Calculations on HfTiPtSe6 in P3m1, #156 with PBE yield a density of states within about 0.2 eV of the Fermi level of 0.226 states/eV per atom. With PBEsol, we obtain for NbTaSi2 in P4/mmm an elastic Debye temperature of 369.3 K. Calculations on BaNb5VO16 in Amm2, #38 with PBE+U yield a volume of 13.5 Å³ per atom. Calculations on W4FeNiB4 in C2/m, #12 (+3% biaxial strain in the (100) plane) with PBE yield a theoretical band gap of 0.00 eV. With PBEsol, we obtain for Ti2AlCu in P4/mmm, #123 (on the lattice of Ti2CoCu) a density of states within about 0.2 eV of the Fermi level of 0.909 states/eV per atom and a mean Fermi velocity of 2.046 10⁵ m/s. Calculations on antiperovskite ZnCo3C (on the lattice of MgCo3C) with PBEsol yield a net moment of 0.21 μB per atom. Calculations on Zn2SeTe in P3m1, #156 with PBE+D3 yield a lowest optical phonon at the zone centre (negative if imaginary) of 38.32 cm⁻¹. With PBEsol, we obtain for Sr2TiSnO6 in P4/mmm, #123 (on the lattice of Sr2ZrSnO6) a mean distance to the nearest neighbour of 2.180 Å and a mean distance from the Ti site to its 6 nearest neighbours of 2.022 Å. Calculations on NaLaZr2O6 in Pmma, #51 (+3.6% biaxial strain in the (010) plane) with CHGNet 0.3.0 (machine-learned potential) yield a volume of 14.5 Å³ per atom. Calculations on MnP-type CrP with LDA yield a volume of 11.5 Å³ per atom. Experiment gives CrP (Pnma) a volume of 12.47 Å³/atom (diffraction). Calculations on WMo in Cmme, #67 (+2% biaxial strain in the (010) plane) with PBE yield a longest distance from Mo to its first shell of neighbours of 2.802 Å and a strain normal to the (010) plane of -1.754 %. Calculations on LiMg5O3F5 in R3m, #160 with vdW-DF2 yield a volume of 11.8 Å³ per atom. Calculations on Zn3InGaO6 in R3m, #160 (+2% uniaxial strain along [0001]) with PBE (remark: doubtful: the differences between the cells may be largely numerical noise or rounding) yield a mean electron mass of 0.17 electron masses. In experiments on unstrained Zn3InGaO6 (R-3m), the electron mass is 0.2 m_e (Seebeck coefficient against carrier density). With HSE06, we obtain for In2Ga2S2TeSe in P3 (remark: doubtful: it includes the strain energy of another functional's geometry) an energy relative to the P31m order of 0.168 meV/atom. With PBE, we obtain for PbZnTe2 in I4/mcm, #140 a density of states within about 0.2 eV of the Fermi level of 0.526 states/eV per atom. With LAK, we obtain for Au a volume of 19.3 Å³ per atom. Experimentally, it has a volume of 16.88 Å³/atom (293 K, diffraction). With r2SCAN, we obtain for In2TeS in Fmmm, #69 (-0.5% biaxial strain in the (001) plane) a lattice constant a of 6.950 Å, a lattice constant b of 11.69 Å, a lattice constant c of 11.81 Å, a density of 5.388 g/cm³, a mean distance to the nearest neighbour of 2.823 Å and a shortest distance from Te to its first shell of neighbours of 2.811 Å. Calculations on CoPtNi2Si4 in Pm, #6 (-1% uniaxial strain along [001]) with GFN1-xTB (tight binding) (remark: doubtful: it relaxed to a cell whose proportions differ from the given one's by over 8%) yield a volume of 13.9 Å³ per atom. With rev-vdW-DF2, we obtain for SbGe2BiSe5 in P3m1, #156 a density of states within about 0.2 eV of the Fermi level of 0.126 states/eV per atom. Calculations on AlBNP in R3m, #160 with PET-MAD-S 1.6 (machine-learned potential) yield a volume of 11.3 Å³ per atom. Calculations on Ga5InN6 in P2/m, #10 with r2SCAN (remark: doubtful) yield a hole mass (harmonic mean over directions) of 0.635 m_e. Calculations on Ga4P2AsSb in I-4, #82 with GFN1-xTB (tight binding) yield an elastic constant C44 of 40.99 GPa, a Poisson's ratio (Hill average) of 0.284, a Vickers hardness (empirical estimate) of 4.784 GPa, a longitudinal speed of sound in a polycrystal of 4.780 km/s, a transverse speed of sound in a polycrystal of 2.624 km/s and an elastic Debye temperature of 300.9 K. With rSCAN, we obtain for KBiRu2O6 in Imm2, #44 (-1.5% uniaxial strain along [001]) a density of states within about 0.2 eV of the Fermi level of 0.283 states/eV per atom, a spin polarisation near the Fermi level of -98.78 % and a largest spin moment on one atom of 1.411 μB. Calculations on HfSSe in P3m1, #156 with vdW-DF-cx yield a theoretical smallest direct gap of 1.535 eV. Calculations on Mn6SnBi in P-6m2, #187 with PBEsol (remark: doubtful: it includes the strain energy of another functional's geometry) yield an energy of formation of 0.26 eV per atom. With HSE06, we obtain for an isolated sheet of Bi4Se3Te3 a theoretical band gap of 1.33 eV. Calculations on SnSe2 in P42/mnm with PET-OMAD-S+D3(BJ) (machine-learned potential) yield a lowest optical phonon at the zone centre (negative if imaginary) of -69.89 cm⁻¹. With SevenNet-0 (machine-learned potential), we obtain for InGa2N3 in R3, #146 (+2.4% biaxial strain in the (0001) plane, other dimensions held) an energy relative to the unstrained cell of 16.71 meV/atom and a mean in-plane stress, positive in tension of 8.003 GPa. With PBE+D3(BJ), we obtain for SiPBr in Ima2, #46 (+2% uniaxial strain along [001]) a volume of 26.4 Å³ per atom. Calculations on Pt4GeSi in C2/m, #12 with PBE yield a density of states within about 0.2 eV of the Fermi level of 0.251 states/eV per atom. Calculations on In4N3As in Pmm2 with PBEsol yield a volume of 18.0 Å³ per atom. With r2SCAN+rVV10, we obtain for Li2TaNbO6 in R-3, #148 (+1.5% uniaxial strain along [0001]) a theoretical band gap of 3.16 eV.